According to GGA-PBEsol, the (10-10) surface of AuCuSb₂ (P-3m1, no. 164) (14.9 Å thick) has a ⟨d_NN⟩ of 2.641 Å, a vertical distance between the film's topmost and bottommost nuclei of 13.38 Å and a shortest interatomic distance d_min of 2.595 Å. According to GGA-PBEsol, the (010) surface of PtNiSi2 (Pmc21) (17.3 Å film) has a ⟨d_NN⟩ of 2.316 Å, a vertical distance between the film's topmost and bottommost nuclei of 16.02 Å and a shortest interatomic distance d_min of 2.263 Å. According to r²SCAN, TaNbRu₂ (P4/mmm, no. 123) has an electronic density of states near the Fermi level (within about 0.2 eV) of 0.806 states/eV per atom and a ⟨v_F⟩ of 4.212 10⁵ m/s. At the AM05 level, the (11-20) surface of AgInGe₂O₆ (R-3, no. 148) (5.2 Å thick) shows an ionization energy of 5.62 eV. At the LDA level, rock salt lutetium mononitride shows a B_0 of 209 GPa. At the PET-OMat-S (machine-learned potential) level, In₂GaAlSb₃As (Pmm2, no. 25) shows a B_0 of 44 GPa. According to r²SCAN+SOC, alpha′-Ag₃In (Pm-3m, no. 221) (remark: doubtful) has an electronic density of states near the Fermi level (within about 0.2 eV) of 0.299 states/eV per atom. According to LDA, a free-standing 2D crystal of Ti₄S₄TeSe₃ (remark: doubtful) has a WF of 5.55 eV. According to HSE06@PBE, Al_Ga in α-gallium(III) oxide (1 out of 16) has a calculated width of the largest electronic gap close to E_F of 4.161 eV and a calculated HOMO-LUMO energy gap ΔE_HL of 4.161 eV. Experimentally, undoped Ga2O3 (α, corundum, R-3c) has a band gap of 5.1 eV. At the GGA-PBEsol level, the (010) surface of monoclinic lithium metazirconate (C2/c, no. 15) (13.6 Å thick) shows an EA of 2.54 eV. According to GGA-PBEsol, tin(IV) sulfide (SnS₂) (I-42d, no. 122) has a volume of 27.5 Å3/atom. At the GGA-PBE level, TiRhCoAl (P4mm, no. 99) shows a volume of 13.4 Å3/atom. According to GGA-PBEsol, the (010) surface of HfZrS4 (P21/m) (7.5 Å film) has an E_surf of 0.85 J m-2. According to r²SCAN, V_Hf⁰ in HfMoN₂ (P3m1, no. 156) (36 atoms per supercell) has an electronic density of states near the Fermi level (within about 0.4 eV) of 0.470 states/eV per atom. At the GGA-PBE level, Pt₂GeSi (Pmc2₁, no. 26) shows a ΔE_f of -0.55 eV/atom. According to GGA-PBE, S substituting for N (site 2 of 2) in beta-Ge3N4 (P63/m) (1 in 16) has a calculated width of the largest electronic gap close to E_F of 1.275 eV and a calculated HOMO-LUMO energy gap ΔE_HL of 0.000 eV. At the revPBE level, the (100) surface of HfO2 (P42/nmc) (3.6 Å film) shows an EA of 1.84 eV. In the lab, HfO2 (phase not stated) shows an electron affinity of 2.5 eV. According to EAM (force field), Fe2Pt3Ni (P2/m) has a B_0 of 212 GPa. According to PET-OMat-S (machine-learned potential), the (110) surface of CrAu₄ (I4/m, no. 87) (9.3 Å thick) has an E_surf of 1.04 J m-2. At the GGA-PBEsol level, Ba₂SrCaTi₄O₁₂ (I4/mmm, no. 139) shows an effective mass of electrons of 0.54 m_0. At the GGA-PBE level, Ni_B⁰ in lanthanum nickel borocarbide (LaNi₂B₂C) (I4/mmm, no. 139) (30 atoms per supercell) shows an electronic density of states near the Fermi level (within about 0.4 eV) of 0.398 states/eV per atom. According to HSE06@PBE, the (110) surface of MgHfN₂ (I-42d, no. 122) (6.9 Å thick) has an ionization energy of 4.59 eV. At the SevenNet-l3i5 (machine-learned potential) level, the (11-20) surface of NbMoAs2 (P-6m2) (4.8 Å film) shows an E_surf of 0.87 J m-2. According to SCAN, Ta3Nb5N8 (P3m1) has an electronic density of states near the Fermi level (within about 0.4 eV) of 0.085 states/eV per atom. At the AM05 level, a (110)-oriented film of indium(III) phosphide (InP) (about 10 Å thick, with arsenic in place of the outermost phosphorus) shows a calculated minimum vertical band gap of 0.997 eV. At the GGA-PBEsol level, SrZnNF (P4/nmm, no. 129) shows an a-axis length of 3.654 Å, a unit cell dimension c of 8.345 Å, a density ρ of 5.546 g/cm³, a ⟨d_NN⟩ of 2.268 Å and a shortest interatomic distance d_min of 2.145 Å. At the GGA-PBEsol level, the (0001) surface of hcp Cd (P63/mmc) (15.9 Å film) (remark: doubtful) shows an electronic density of states near the Fermi level (within about 0.2 eV) of 0.210 states/eV per atom. At the HSE06 level, the (10-10) surface of wurtzite zinc(II) selenide (P6₃mc, no. 186) (10.5 Å thick) shows a calculated band-gap energy of 2.70 eV. In the lab, bulk ZnSe (P63mc) shows a band gap of 2.79 eV (single crystal, 295 K, photoconductivity maximum). According to GGA-PBE, V_Pt⁰ (next to 6 S) in a sheet of Pt₄SeS₇ (36 atoms per supercell) (remark: doubtful) has an ionization energy of 6.07 eV. According to PBE+D3(BJ), Sn₂TeS₂Se (Cm, no. 8) has a density ρ of 5.545 g/cm³, a ⟨d_NN⟩ of 2.658 Å, an a-axis length of 13.71 Å, a unit cell dimension b of 3.838 Å, a unit cell dimension c of 6.589 Å and an angle between the a and c axes of the conventional cell of 118.6 deg. At the r²SCAN level, Mg3As2 (C2/m) shows a volume of 21.1 Å3/atom. In experiments on Mg3As2 (Pn-3m), the volume is 22.70 Å³/atom (diffraction). At the GGA-PBEsol level, Mg_Al (site 3 of 3) in GaAl₃N₄ (Pm, no. 6) (1 out of 12) (remark: doubtful) shows a cell spin magnetic moment of 0.344 μ_B and a maximum local spin moment of 0.051 μ_B.